DFT results

With HSE06+D3, Reuss's bound, as under hydrostatic pressure, we obtain for kieserite-type FeSO4·H2O (remark: D3 may have made this false) an incompressibility of 50 GPa. Measurements on it find a bulk modulus of 45 GPa (high-pressure diffraction).
With MS2, we obtain for lead hafnate (No. 55) an incompressibility of 139 GPa. Experiment gives it a bulk modulus of 142 GPa (orthorhombic perovskite).